Calculated properties

| formula | space group | case | theory | remark | result | measured |
|---|---|---|---|---|---|---|
| Hg3SnPb2As3Sb3 | Cm | - | SG4 | - | density of states within about 0.4 eV of the Fermi level 0.182 states/eV per atom | - |
| intermetallic W₃Ru₂ | R3̄m, No. 166 | - | HSE06 hybrid DFT | doubtful: it includes the strain energy of another functional's geometry | formation energy 0.3 eV per atom | - |
| ZnInGaSe₃Te | P1, No. 1 | uniaxially strained by +2.4% along [100] | HSE06 hybrid DFT | - | theoretical smallest direct gap 1.940 eV; hole mass (harmonic mean over directions) 0.354 m_e; energy relative to the unstrained cell 1.498 meV/atom; uniaxial stress, positive in tension 0.835 GPa | - |
| Mg3ErTe4 | Cmmm | - | PET-OMat-S (machine-learned potential) | without LO-TO splitting | highest zone-center phonon frequency 233 cm⁻¹ | - |
| Fe₂IrB₃ (iron iridium boride) | R32, No. 155 | - | DFT (PBEsol) | - | density of states within about 0.2 eV of the Fermi level 0.522 states/eV per atom; shear modulus (Hill average) 153.5 GPa; Young's modulus (Hill average) 396.5 GPa; elastic constant C11 446.1 GPa; elastic constant C12 239.2 GPa; elastic constant C13 209.1 GPa | - |
| SnZn₄Se₅ (tin zinc selenide) | I4/mmm, No. 139 | under 10 GPa | OFR2 | - | density of states within about 0.2 eV of the Fermi level 0.193 states/eV per atom | - |
| Ni4In | Imma | - | HSE06 hybrid DFT | - | net magnetic moment 0.5 μB per atom | - |
| SrMnIrAs₂ (strontium manganese iridium arsenide) | F222, No. 22 | - | DFT (PBEsol) | - | formation energy -0.6 eV per atom | - |
| intermetallic PtCo₂Ni₂Al₅ | R3m, No. 160 | - | DFT (PBEsol) | doubtful | net magnetic moment 0.1 μB per atom | - |
| intermetallic TiAg₈ | I4/mmm, No. 139 | - | r2SCAN meta-GGA | - | bulk modulus 102 GPa | - |
| Hf5Si2N3 | R-3m | - | PET-OMat-S (machine-learned potential) | - | lowest optical phonon at the zone centre (negative if imaginary) 55.70 cm⁻¹ | - |
| Hf₄ZrSe₁₀ (hafnium zirconium selenide) | - | isolated sheet, +0.75% in-plane biaxial strain | HISS+SOC | - | ionization potential 6.4 eV | - |
| KReF₆ (potassium rhenium fluoride) | Fm3̄m, No. 225 | uniaxially strained by +3% along [110] | r2SCAN meta-GGA | doubtful: the average over energy may be far from the value at the Fermi level itself, and can even change the other way | density of states within about 0.2 eV of the Fermi level 1.023 states/eV per atom | - |
| AgNaTa₂O₆ (silver sodium tantalum oxide) | Amm2, No. 38 | - | DFT (PBEsol) | - | density 7.926 g/cm³; mean distance to the nearest neighbour 2.134 Å; lattice constant a 7.905 Å; lattice constant b 5.587 Å; lattice constant c 5.587 Å; mean distance from the Ag site to its 12 nearest neighbours 2.811 Å | - |
| intermetallic YAgAl | Pnma, No. 62 | - | PET-OMat-S (machine-learned potential) | - | elastic Debye temperature 279.3 K | - |
| TlGaF₆ (thallium gallium fluoride) | R3̄, No. 148 | -1.5% (0001) biaxial strain | HSE06 hybrid DFT | - | mean electron effective mass 0.54 electron masses | - |
| LaCuOTe | P4/nmm, No. 129 | - | DFT (PBEsol) | - | hole mass (harmonic mean over directions) 0.397 m_e | - |
| moissanite-6H (SiC) | - | P63mc before relaxation | MACE-MPA-0 (machine-learned potential) | - | formation energy -0.3 eV per atom | formation enthalpy = -65.2 kJ/mol (6H, 298 K) |
| HfSi (hafnium silicide) | F4̄3m, No. 216 | - | DFT-LDA | - | volume 26 Å³ per atom | HfSi (Pnma): volume = 16.97 Å³/atom (diffraction) |
| intermetallic CdGa₇ | Fm3̄m, No. 225 | - | DFT-LDA | - | volume 18 Å³ per atom | - |
| SnTl₂GeP₄ | Fmm2, No. 42 | - | DFT (PBEsol) | - | formation energy 0.2 eV per atom | - |
| intermetallic Hf₃Co₈Au | R3m, No. 160 | - | MACE-MPA-0 (machine-learned potential) | without LO-TO splitting | highest zone-center phonon frequency 278 cm⁻¹ | - |
| Hf4C3O | R-3m | - | SevenNet-0 (machine-learned potential) | - | volume 12 Å³ per atom | - |
| CaNiBr₆ (calcium nickel bromide) | R3̄, No. 148 | - | DFT (PBEsol) | - | elastic constant C13 26.11 GPa; elastic constant C33 49.69 GPa; elastic constant C44 12.53 GPa; Poisson's ratio (Hill average) 0.359; transverse speed of sound in a polycrystal 1.465 km/s; elastic Debye temperature 165.2 K | - |
| Cu8Ga | I4/mmm | - | PBEsol+SOC | - | density of states within about 0.2 eV of the Fermi level 0.330 states/eV per atom | - |
| InAl₃P₄ (indium aluminum phosphide) | Amm2, No. 38 | -2% (100) biaxial strain | OFR2 | - | volume 21 Å³ per atom | - |
| orthorhombic Cu₂GeSe₃ | Imm2, No. 44 | - | DFT-LDA | - | theoretical band gap 0.0 eV | band gap = 0.78 eV (direct) |
| intermetallic NbWMo₆ | P4/mmm, No. 123 | - | r2SCAN meta-GGA | doubtful: two programs disagree under PBEsol | extinction coefficient at 589 nm 3.610; extinction coefficient at 193 nm 3.286 | - |
| Ag₂GeS₃ | Cmc2₁, No. 36 | - | DFT (PBEsol) | - | hole mass (harmonic mean over directions) 0.802 m_e | - |
| CBr3F3Ge | C2/m | - | HSE06+D3 | - | volume 26 Å³ per atom | - |
| LiAs3O8 | C2/m | - | DFT (PBEsol) | - | theoretical band gap 1.5 eV | - |
| MgCd3S2TeSe | Pm | - | DFT (PBEsol) | - | hole mass (harmonic mean over directions) 0.281 m_e | - |